We ran PBE+D3 on C15 ZrCo2 (Fd-3m) and found that its spin moment of Zr is 0.00 μB and its spin moment of Co is 0.00 μB. When B2 ZrCo is calculated with revPBE, the spin moment of Zr is 0.08 μB and the spin moment of Co is 1.14 μB. When L12 Zr3Al is calculated with AM05, the spin moment of Zr is 0.00 μB. When cubic Laves phase ZrFe2 is calculated with vdW-DF2, the spin moment of Zr is 0.43 μB and the spin moment of Fe is 1.91 μB. In the lab, it shows an ordered moment of 0.32 μB (for Zr, opposite to the moments of iron, at 4.2 K, by polarised neutron diffraction, on a single crystal) and an ordered moment of 1.56 μB (MgCu2 type, for Fe).